First-principles data

Formula & Space group & Method & Remark & Result & expt. \\
\hline
KMn$_4$AsSe$_3$ & Amm2, No. 38 & r²SCAN+rVV10 & - & largest atomic moment 3.98 μB; magnetisation 0.00 T; lead of parallel spins over the best other order -459 meV per magnetic atom & - \\
GdTiSi & P4/nmm, No. 129 & DFT (PBE) & - & largest atomic moment 7.14 μB; magnetisation 1.31 T; size of the spin polarisation at Fermi level 28 % & - \\
KNi3Te3 & Immm & r²SCAN+rVV10 & the magnetic order is undecided & largest atomic moment 0.58 μB; magnetisation 0.13 T; size of the spin polarisation at Fermi level 3 %; lead of parallel spins over the best other order 1 meV per magnetic atom & - \\
EuLuO$_2$(OH)$_2$ & P2$_1$/m, No. 11 & r²SCAN+rVV10 & the magnetic order is undecided & largest atomic moment 5.94 μB; magnetisation 0.80 T; lead of parallel spins over the best other order 0.0 meV per magnetic atom & - \\
K$_2$FeAuF$_6$ & Fm$\bar{3}$m, No. 225 & r²SCAN+U & - & largest atomic moment 4.02 μB; magnetisation 0.00 T; lead of parallel spins over the best other order -22 meV per magnetic atom & - \\
LiCrCl$_3$ & Cc, No. 9 & r²SCAN+rVV10 & - & largest atomic moment 3.44 μB; magnetisation 0.47 T; lead of parallel spins over the best other order 7 meV per magnetic atom & - \\
Sr$_2$VMoO$_6$ & Fmm2, No. 42 & r²SCAN+U & - & largest atomic moment 1.34 μB; magnetisation 0.00 T; lead of parallel spins over the best other order -55 meV per magnetic atom & - \\
Mn$_2$Mo$_3$O$_8$ & P3m1, No. 156 & r2SCAN meta-GGA & - & largest atomic moment 4.19 μB; magnetisation 0.00 T; lead of parallel spins over the best other order -49 meV per magnetic atom & Mn2Mo3O8 (P63mc): ordered moment = 4.2 μB (for Mn, with the two Mn sites' moments constrained to be equal, at 2 K, by neutron diffraction, on a powder) \\
MgMnO2 & P4/mmm & r²SCAN+U & - & largest atomic moment 4.19 μB; magnetisation 0.00 T; lead of parallel spins over the best other order -77 meV per magnetic atom & - \\
NpRh$_2$As$_2$ & P4/nmm, No. 129 & DFT (PBE) & - & largest atomic moment 3.68 μB; magnetisation 0.00 T; size of the spin polarisation at Fermi level 0.0 %; lead of parallel spins over the best other order -43 meV per magnetic atom & - \\
Ba14Mn15GeO35 & F23 & r²SCAN+U & the magnetic order is undecided & largest atomic moment 3.97 μB; magnetisation 0.14 T; lead of parallel spins over the best other order -86 meV per magnetic atom & - \\
Fe2NiPtN & P4/mmm & DFT (PBE) & - & largest atomic moment 2.45 μB; magnetisation 1.28 T; size of the spin polarisation at Fermi level 69 %; lead of parallel spins over the best other order 39 meV per magnetic atom & - \\